Simulation summary

Calculations on rhombohedral Cu6Pt (R-3, No. 148) (fixed NiCu6 cell) with DFT (r2SCAN) yield a bulk modulus B of 251 GPa.
Calculations on rhombohedral SnZr3HfO10 (R3m, No. 160) with DFT (r2SCAN) yield an a-axis length of 3.575 angstrom, a c lattice constant of 44.38 angstrom, a ρ_calc of 7.412 g/cc and a mean nearest-neighbour (NN) spacing of 2.192 angstrom.
With SevenNet-0 (machine-learned potential), we obtain for hexagonal ZnRbCO3F (P-6m2, No. 187) (remark: without LO-TO splitting) an ω_max(Γ) of 1445 1/cm.
With hybrid DFT (HSE06), we obtain for rhombohedral In7As4Sb3 (R3, No. 146) an average volume per atom of 31 Å^3/atom.
With hybrid DFT (HSE06), we obtain for hexagonal AlRuMo (P-6m2, No. 187) a calculated energy gap of 0.0 eV.
Calculations on orthorhombic CoRh4Mo3 (Cmm2, No. 35) with MACE-MPA-0 (machine-learned potential) yield an arithmetic mean of the Voigt and Reuss shear moduli of 101.7 GPa, an E_VRH of 266.2 GPa, an isotropic Poisson ratio (VRH) of 0.308, a polycrystalline P-wave velocity of 5.794 km/s, a transverse wave speed c_T in a polycrystalline solid of 3.049 km/s and a Debye temperature from elastic constants of 417.4 K.
With SevenNet-0 (machine-learned potential), we obtain for tetragonal ZrBa2S2Te2 (I4/mmm, No. 139) (under uniaxial strain of -3% in the [001] direction) an E(ε) − E(0) of 4.276 meV/atom and a uniaxial stress (tension positive) of -1.434 GPa.
Calculations on orthorhombic Hf2MgO5 (Cmcm, No. 63) with hybrid DFT (HSE06) yield a calculated energy gap of 6.6 eV.
With DFT (PBEsol), we obtain for tetragonal GaCo2U2 (P4/mbm, No. 127) a ΔH_f of -0.2 eV atom⁻¹.
With DFT (PBEsol), we obtain for Mn2Pd3Ni (C2/m) (-1.6% uniaxial strain along [010]) an average volume per atom of 14 Å^3/atom.
Calculations on trigonal TiCrSiC3 (P3m1, No. 156) with MS-PBEl yield a calculated energy gap of 0.0 eV.
Calculations on orthorhombic VTaO5 (Pmc2_1, No. 26) with LAK yield an electron effective mass of 1.89 m_e.
With rVV10, we obtain for monoclinic PtCoBr6 (C2/m, No. 12) (ferromagnetic (110) planes stacked antiferromagnetically) a net magnetic moment μ of 0.0 μ_B/atom.
Calculations on tetragonal Co8Ru4W2MoNb (I4mm, No. 107) (P = 2.5 GPa) with v2-sregTM yield a density of states N(E) averaged over approximately E_F ± 0.4 eV of 0.811 states/eV per atom.
Calculations on rhombohedral Al4P3As (R3m, No. 160) with DFT (PBEsol) yield a stiffness matrix element C13 of 44.62 GPa, a stiffness matrix element C33 of 159.7 GPa, a stiffness matrix element C44 of 38.80 GPa, an isotropic Poisson ratio (VRH) of 0.274, a H_V (empirical estimate) of 6.656 GPa and a polycrystalline P-wave velocity of 7.217 km/s.
In the lab, KO3Cl (P21/m) shows a volume of 17.05 Å³/atom (diffraction). Calculations on monoclinic KO3Cl (P21/m) with DFT (PBEsol) yield an average volume per atom of 17 Å^3/atom.
With DFT (PBEsol), we obtain for Ta4Nb7 (P-1) (at 6 GPa) a density of states N(E) averaged over approximately E_F ± 0.4 eV of 1.358 states/eV per atom.
With OFR2, we obtain for NiAl4 (I4/m) a density of states N(E) averaged over approximately E_F ± 0.2 eV of 0.417 states/eV per atom.
When KSb (P21/c) is measured, the formation enthalpy is -82.42 kJ/mol (298.15 K, National Bureau of Standards selected value). Calculations on KSb (P21/c) with revTPSS (remark: doubtful: it includes the strain energy of another functional's geometry) yield a ΔH_f of -0.5 eV atom⁻¹.
With PET-OMat-S (machine-learned potential), we obtain for monoclinic In3PtNi (P2/m, No. 10) a ΔH_f of -0.3 eV atom⁻¹.
Calculations on ZnIn2SnP4 (Pmm2) with WC (remark: doubtful: it includes the strain energy of another functional's geometry) yield an E − E(I-42m ordering) of 26.22 meV/atom.
Calculations on monoclinic Ti3Hf3Y4O18 (Cm, No. 8) with DFT (LDA) yield a calculated lowest direct bandgap of 2.428 eV.
With SOGGA11, we obtain for LuGeTeO6 (P312) an average volume per atom of 13 Å^3/atom.
With r²SCAN+D3(BJ), we obtain for trigonal Ti3S5Te (P31m, No. 157) an average volume per atom of 21 Å^3/atom.
Calculations on güggenite (Cu2MgO3) (under uniaxial strain of +1% in the [100] direction) with PET-OMAD-S (machine-learned potential) yield an E(ε) − E(0) of 0.725 meV/atom and a uniaxial stress (tension positive) of 2.349 GPa.
Calculations on Ni3In (P63/mmc) (at 12 GPa) with PBEsol+DMFT yield a largest local d moment surviving at long times in the paramagnet of 0.157 Bohr magnetons, a highest instantaneous on-site magnetic moment of the d electrons of 0.993 Bohr magnetons and a quasiparticle mass enhancement factor m*/m_b of 1.747.
With DFT (r2SCAN), we obtain for hexagonal Zn4Al6Sr (P-6m2, No. 187) (remark: doubtful) a density of states N(E) averaged over approximately E_F ± 0.4 eV of 0.337 states/eV per atom.
Calculations on rhombohedral TiBi2CaO6 (R3, No. 146) (P = 16 GPa) with DFT (PBEsol) yield a hole effective mass (harmonic mean over directions) of 0.895 m_e.
Calculations on Zr2PdAuGa2 (P-3m1) (P-3m1 order with 25% unlike pairs) with DFT (PBEsol) yield an a-axis length of 4.454 angstrom, a c lattice constant of 12.03 angstrom, a ρ_calc of 10.05 g/cc and a mean nearest-neighbour (NN) spacing of 2.688 angstrom.
Calculations on cubic PbSiO4 (F-43m, No. 216) with hybrid DFT (HSE06) yield a ΔH_f of -1.5 eV atom⁻¹.
With SCAN, we obtain for rhombohedral ZrHf5Se3 (R3, No. 146) a density of states N(E) averaged over approximately E_F ± 0.2 eV of 0.341 states/eV per atom.
Calculations on rhombohedral TiBaP2 (R-3m, No. 166) (fixed BaHfP2 cell) with PBEsol+DMFT yield a largest local d moment surviving at long times in the paramagnet of 0.028 Bohr magnetons, a highest instantaneous on-site magnetic moment of the d electrons of 1.463 Bohr magnetons and a quasiparticle mass enhancement factor m*/m_b of 1.068.